DFT results

We ran PBEsol+D3 on a neutral Se vacancy defect in ordered Mg0.5Hg0.5Se0.5Te0.5 (R3m, no. 160) (28 atoms per supercell) and found that its calculated largest Eg near the Fermi energy is 0.853 eV and its calculated occupied-unoccupied gap is 0.853 eV.
When a neutral P-on-Al antisite defect in ordered In0.5Al0.5P (P-4m2, no. 115) (32 atoms per supercell) is calculated with HSE06@PBE, the calculated largest Eg near the Fermi energy is 0.935 eV and the calculated occupied-unoccupied gap is 0.754 eV. Experimentally, In0.5Al0.5P (alloy, F-43m) has a smallest direct gap of 2.69 eV (film, 5 K).
When a Cl atom occupying an O lattice site in baddeleyite-type NbNO (1 out of 8) is calculated with revTPSS, the calculated largest Eg near the Fermi energy is 1.517 eV and the calculated occupied-unoccupied gap is 0.000 eV. Experimentally, NbNO (P21/c) has an optical gap of 2.1 eV (at an unstated temperature, on a film).
We ran PBE+D3 on a P atom occupying a S lattice site in orthorhombic silicon(IV) sulfide (1 out of 24) and found that its calculated largest Eg near the Fermi energy is 1.622 eV and its calculated occupied-unoccupied gap is 0.733 eV.
When a N atom occupying a S lattice site in ordered Cd0.5Zn0.5S0.5Se0.5 (P3m1, no. 156) (ε_biaxial = -1%, strain plane (0001) in the ordered-cell basis, doping level 1/9) is calculated with HSEsol, the calculated largest Eg near the Fermi energy is 1.546 eV, the calculated occupied-unoccupied gap is 0.092 eV, the net magnetic moment of the simulation cell (spin only) is 1 Bohr magnetons and the largest local magnetic moment (spin contribution) is 0.187 Bohr magnetons. When Cd0.5Zn0.5S0.5Se0.5 (wurtzite, P63mc) is measured, the band gap is 2.43 eV (film, 300 K, optical transmission).
When PbFCl-type BaFCl is calculated with B3LYP, the calculated largest Eg near the Fermi energy is 7.261 eV and the calculated occupied-unoccupied gap is 7.261 eV.
When a neutral As-on-P antisite defect in Al3PAs2 (Imm2, no. 44) (30 atoms per supercell) is calculated with HSE06@PBE, the calculated largest Eg near the Fermi energy is 2.147 eV and the calculated occupied-unoccupied gap is 2.147 eV.
We ran B3LYP on a La atom occupying a Ca lattice site in alpha-calcium dihydride (1 out of 8) and found that its calculated largest Eg near the Fermi energy is 3.126 eV, its calculated occupied-unoccupied gap is 0.286 eV, its net magnetic moment of the simulation cell (spin only) is 1 Bohr magnetons and its largest local magnetic moment (spin contribution) is 0.117 Bohr magnetons.
We ran HSE06+D3(BJ) on sodium strontium arsenide (NaSrAs) (P-62m, no. 189) and found that its calculated largest Eg near the Fermi energy is 1.741 eV and its calculated occupied-unoccupied gap is 1.741 eV.
When a neutral Zn-on-Mg antisite defect in ordered Mg0.5Zn0.5O (P-4m2, no. 115) (32 atoms per supercell) is calculated with rev-vdW-DF2, the calculated largest Eg near the Fermi energy is 1.823 eV and the calculated occupied-unoccupied gap is 1.823 eV. Experimentally, Mg0.5Zn0.5O (alloy) has a band gap of 4.5 eV (film).
When a neutral Se vacancy (site 2 of 3) in MoSSe (Cm) (27-atom cell) is calculated with PBE+D3(BJ) (remark: doubtful), the calculated largest Eg near the Fermi energy is 0.392 eV. Experimentally, MoSSe (P3m1) has a band gap of 1.96 eV (film, 1 layer, 13 K, scanning tunnelling spectroscopy).
When a neutral O vacancy (next to 3 Ga) in In2GaAlO6 (P-6m2) (30-atom cell) is calculated with PBEsol, the calculated largest Eg near the Fermi energy is 1.620 eV and the calculated occupied-unoccupied gap is 1.620 eV.